Calculated properties

1. NiCu [Pm3̄m]: LDA volume per atom 10.4 A^3/atom
2. Ca₂MgAg₄Ga₃ [P4̄m2]: HSEsol volume per atom 20.9 A^3/atom
3. Zn₄S₂SeTe [P3m1]: PBEsol volume per atom 22.1 A^3/atom
4. zirconium(IV) sulfide [Pca2₁]: LDA volume per atom 19.0 A^3/atom
5. Ru₂NiAgAl₆ [Amm2]: PBEsol volume per atom 13.8 A^3/atom
6. ScGe₃ [Cmcm]: r2SCAN volume per atom 18.5 A^3/atom
7. BaPdSiGe₂ [I4mm], +0.75% biaxial strain in the (001) plane: PET-OMAD-S (machine-learned potential) volume per atom 20.7 A^3/atom
8. Cu₂Ni₃Sn₂ [C2/m], at 6 GPa: SevenNet-l3i5 (machine-learned potential) volume per atom 15.2 A^3/atom
9. La₃Zn₂N₃P₂ [I4/mmm]: PBEsol volume per atom 16.6 A^3/atom
10. Sc₂PdAg [Fm3̄m]: WC volume per atom 18.4 A^3/atom
11. TiNb₂In [P4₂/mmc]: HSE06 volume per atom 18.2 A^3/atom
12. diiron boride [I4/mcm], +1.2% biaxial strain in the (001) plane: PBEsol volume per atom 8.8 A^3/atom [experimental value: unstrained Fe2B (I4/mcm): volume 9.24 Å³/atom (diffraction)]
13. Ba₂LaBiO₆ [R3̄]: HSE06 volume per atom 16.9 A^3/atom
14. SiGeS₄ [C2]: PBEsol volume per atom 22.5 A^3/atom
15. Pb₃SnS₄ [P1̄], C2/m order with 42% unlike pairs: HSE06 volume per atom 26.1 A^3/atom
16. K2NbCl2Br4 [C2/m], at 1.5 GPa: MACE-MPA-0 (machine-learned potential) volume per atom 29.5 A^3/atom
17. Sb₄As₂TeS₃ [Cm], +0.8% uniaxial strain along [010]: rev-vdW-DF2 volume per atom 26.0 A^3/atom
18. ZnSnSSe [P6₃mc], +1% biaxial strain in the (0001) plane: r²SCAN+rVV10 volume per atom 26.5 A^3/atom
19. orthorhombic dicalcium stannide: LDA (remark: doubtful: it relaxed to a cell whose proportions differ from the given one's by over 8%) volume per atom 29.3 A^3/atom
20. MgRh₂CoC [P4/mmm]: HSE06 (remark: doubtful) volume per atom 12.6 A^3/atom
21. C₆H₃Cl₃ [C2/c]: r²SCAN+D3(BJ)+SOC volume per atom 14.5 A^3/atom
22. GeSnO₂Br₂ [P4mm]: r²SCAN+rVV10 volume per atom 18.1 A^3/atom
23. hcp cobalt: SevenNet-l3i5 (machine-learned potential) volume per atom 10.8 A^3/atom [experimental value: volume 11.08 Å³/atom (diffraction)]
24. carbon tetraiodide [C2/c]: rVV10 volume per atom 37.2 A^3/atom